PBE+D3(BJ) predicts that PdS4Se2Ta2 (Cm) has a ΔEf of -0.85 eV/atom.
PW91 gives the neutral Pb vacancy (V_Pb) (site 2 of 3) in ordered PbS0.8Te0.2 (C2/m) (30-atom supercell) (remark: doubtful) a net spin magnetic moment per cell of 0.436 μB and a largest atomic spin magnetic moment of 0.041 μB.
HSE06@PBE predicts that t-HfO2 (100) (12.6 Å thin film) has a theoretical energy band gap of 5.23 eV. Experimentally, bulk HfO2 (amorphous) has a band gap of 5.7 eV (electron energy loss spectroscopy).
PBE+D3(BJ) predicts that MoS4Sn (Cm) has a unit cell dimension a of 11.42 angstrom, a lattice constant b of 3.353 angstrom, a cell length c of 6.231 angstrom, a D_calc of 4.855 g/cc, an average nearest-neighbor distance of 2.440 angstrom and a conventional-cell β of 100.5 °.
LDA predicts that Li (Fm-3m) has a VRH Poisson's ratio of 0.323. Experiment gives Li (bcc, Im-3m) a Poisson's ratio of 0.362 (298 K, annealed).
PBE0@PBE gives neutral antisite Te on the Se sublattice (Te_Se) (site 3 of 6) in Mo3Se6Te2W (P3m1) (36-atom supercell) a theoretical largest eigenvalue gap in the neighborhood of the Fermi level of 1.746 eV and a theoretical highest occupied to lowest unoccupied eigenvalue gap of 1.746 eV.
BLYP predicts that BiGeTe2 (11-20) (R-3m) (6.2 Å thin film) (remark: doubtful) has a density of electronic states g(E) within roughly 0.2 eV on either side of the Fermi level of 0.544 states/eV per atom.
r²SCAN gives Au3K2 (100) (Immm) (9.7 Å thin film) (remark: doubtful: it includes the strain energy of another functional's geometry) a surface energy σ of 0.41 J m-2.
LDA predicts that Pt2Mo-type Ni2V has a unit cell dimension a of 2.466 angstrom, a lattice constant b of 3.497 angstrom, a cell length c of 7.424 angstrom, a D_calc of 8.730 g/cc, an average nearest-neighbor distance of 2.462 angstrom and a minimum distance between any two atoms of 2.461 angstrom. In the lab, it shows a = 2.559, b = 3.549, c = 7.641 Å (diffraction, on the paper's own axes).
SCAN gives a substitutional Pb impurity at the Sc site (Pb_Sc) (site 1 of 2) in ordered Sc0.6In0.4N (C2/m) (1/9 substitution) a largest atomic spin magnetic moment of 0.184 μB.
PBE+D3(BJ) predicts that a 2D form of NiPS3 (C2/m) (2 ML) (remark: not the ground state; doubtful: the smearing may have much effect on the result) has a magnetization M of 0.39 μB/atom.
PBE gives the (010) surface of NiAl3 (Pnma) (7.4 Å film) a density of electronic states g(E) within roughly 0.2 eV on either side of the Fermi level of 0.512 states/eV per atom.
r²SCAN predicts that a neutral N vacancy in rock-salt HfN (Fm-3m) (32-atom cell, N-rich) (remark: doubtful: it includes the strain energy of another functional's geometry) has a formation enthalpy of 3.50 eV.
PBEsol predicts that a neutral S interstitial (S_i) in MgS3Zn2 (P3m1) (24-atom cell, chemical potentials of the pure elements) has a formation enthalpy of 1.72 eV.
MS2 predicts that ordered Al0.75In0.25Sb (P-43m) has a theoretical energy band gap of 1.19 eV.
PBEsol predicts that double perovskite La2MgO6Ti (010) (8.4 Å thin film) has an average nearest-neighbor distance of 2.017 angstrom, a slab thickness between the outermost nuclei of 7.465 angstrom and a minimum distance between any two atoms of 1.832 angstrom.
PBEsol predicts that Hf2Nb3 (010) (Fmmm) (9.8 Å thin film) (remark: doubtful: it includes the strain energy of another functional's geometry) has a surface energy σ of 2.01 J m-2.
optB88-vdW gives a sheet of Nb2CS2 (R-3m) (1 layer) (remark: doubtful) a vacuum work function of 5.88 eV.
PBE gives neutral antisite Ta on the Nb sublattice (Ta_Nb) in ordered Ta0.5Nb0.5P (Imm2) (36-atom cell, chemical potentials of the pure elements) (remark: doubtful: it includes the strain energy of another functional's geometry) a formation enthalpy of 0.17 eV.
LDA gives a neutral Ga interstitial in Ga4TeSe2S (P3m1) (32-atom cell, from the pure elements) (remark: doubtful: it includes the strain energy of another functional's geometry) a formation enthalpy of 0.96 eV.
PBEsol predicts that AlLiS2 (P3m1) has a unit cell dimension a of 3.764 angstrom and a cell length c of 6.411 angstrom.
optB88-vdW gives S4VW (C2/m) a theoretical energy band gap of 0.00 eV.
MS2 predicts that the neutral O vacancy (Vac_O) (next to 2 Ti and 1 V) in HfO8Ti2V (Cmmm) (24-atom supercell) (remark: doubtful) has a density of electronic states g(E) within roughly 0.4 eV on either side of the Fermi level of 0.171 states/eV per atom and a spin polarization near the Fermi level of 67.86 %.
HSE06 predicts that Sc2CS (P3m1) has a theoretical energy band gap of 2.08 eV.
PBE predicts that Ni2PdSb4 (C2/m) has a density of electronic states g(E) within roughly 0.4 eV on either side of the Fermi level of 0.515 states/eV per atom.
PBE+D3(BJ) predicts that AlGaO3 (11-20) (R3c) (4.9 Å thin film) has an IP of 6.82 eV.
PBE predicts that B2 CoFe (110) (10.0 Å thin film) has a magnetization M of 2.26 μB/atom.
HSE06@PBE gives Ca2ClN (11-20) (R-3m) (7.2 Å thin film) a theoretical direct band gap of 2.113 eV.
SCC-DFTB (tight binding) gives the (0001) surface of hcp Ag (P63/mmc) (9.6 Å film) a surface energy σ of 1.07 J m-2. Measurements on Ag (Fm-3m) find a mean surface energy of 1.14 J/m² (crystal-vapour).
PBEsol predicts that ordered Cd0.5Zn0.5O (11-20) (P3m1) (8.4 Å thin film) has a surface energy σ of 0.75 J m-2.
LDA gives MoSi3C4 (P3m1) (remark: doubtful: the average over energy may be far from the value at the Fermi level itself, and can even change the other way) a density of electronic states g(E) within roughly 0.4 eV on either side of the Fermi level of 0.237 states/eV per atom.
rev-vdW-DF2 gives a substitutional As impurity at the Te site (As_Te) (site 1 of 4) in ordered W0.75Mo0.25Te2 (P-6m2) (12.5% As-doped) (remark: doubtful: the cells may differ in a second way, such as a distortion that only some of them made, so their differences needn't come from the stated change) a net spin magnetic moment per cell of 0.000 μB and a largest atomic spin magnetic moment of 0.000 μB.